Simulation summary

According to DFT-HSE06, Cd3SSnTe3 (P3m1) (+1.6% biaxial strain in the (11-20) plane) has a volume of 34.6 Å³/atom.
At the GW (G₀W₀@HSE06) level, TeO2 (P-421m) shows a calculated band gap of 4.68 eV. Experimentally, TeO2 (P41212) has a band gap of 3.58 eV (powder, 295 K, diffuse reflectance).
At the DFT-HSE06 level, zircon-type hafnium silicate (+1% uniaxial strain along [001]) (remark: doubtful: two programs disagree under PBEsol) shows a shortest distance from Hf to its first shell of neighbours of 2.103 Å.
According to DFT-PBEsol, L10 iron platinum (at 8 GPa) has a density of states within about 0.2 eV of the Fermi level of 0.634 states/eV per atom, a mean Fermi velocity of 5.025 10⁵ m/s, a spin polarisation near the Fermi level of -28.64 %, a largest spin moment on one atom of 2.781 μB and an orbital moment of the most magnetic element of 0.059 μB. Experiment gives FePt (P4/mmm) an ordered moment of 2.8 μB (for Fe, by neutron diffraction, on a bulk sample).
According to PBE0@PBE, hexagonal lanthanum oxide (+2% uniaxial strain along [11-20]) has a calculated band gap of 6.37 eV. When unstrained La2O3 (P-3m1) is measured, the band gap is 6.0 eV (approximate).
At the HSE06+D3(BJ) level, 1T-CNb2S2 (at 0.5 GPa) shows a density of states within about 0.2 eV of the Fermi level of 0.233 states/eV per atom.
At the DFT-HSE06 level, NiAs-type vanadium monosulfide (at 5 GPa) shows a calculated band gap of 0.00 eV.
At the DFT-PBEsol level, HfRh (Pmma) shows a density of states within about 0.4 eV of the Fermi level of 0.831 states/eV per atom and a highest zone-centre vibration of the computed cell of 163.4 cm⁻¹.
According to PET-OMat-S (machine-learned potential), TiRu4Ge3 (I4/mmm) has an elastic constant C44 of 51.43 GPa, a Poisson's ratio (Hill average) of 0.337, a longitudinal speed of sound in a polycrystal of 5.620 km/s, a transverse speed of sound in a polycrystal of 2.787 km/s and an elastic Debye temperature of 386.2 K.
At the DFT-r2SCAN level, Cu6O8Zn (Fm-3m) (-1.5% uniaxial strain along [111], other dimensions held) shows a density of states within about 0.4 eV of the Fermi level of 0.452 states/eV per atom, an energy relative to the unstrained cell of 2.022 meV/atom and a uniaxial stress, positive in tension of -2.994 GPa.
According to PET-OMat-S (machine-learned potential), BiCo3 (I4/mmm) has an elastic constant C44 of 36.89 GPa, a Poisson's ratio (Hill average) of 0.367, a longitudinal speed of sound in a polycrystal of 3.986 km/s, a transverse speed of sound in a polycrystal of 1.825 km/s and an elastic Debye temperature of 255.6 K.
At the DFT-HSE06 level, CaCoGe (P4/nmm) (at 9 GPa) shows a volume of 16.9 Å³/atom.
At the DFT-r2SCAN level, AgAuBa2F2Te2 (P-4m2) shows a formation energy of -2.15 eV/atom.
At the DFT-HSE06 level, Cu2HgSnS4 (I-42m) shows a calculated smallest direct gap of 0.746 eV. Experimentally, Cu2HgSnS4 (I-42m) has a band gap of 0.9 eV (powder, diffuse reflectance).
According to DFT-PBEsol, HfZr2NbS8 (C222) has a formation energy of -1.31 eV/atom.
At the DFT-PBEsol level, MnRh (Pm-3m) shows a formation energy of -0.09 eV/atom.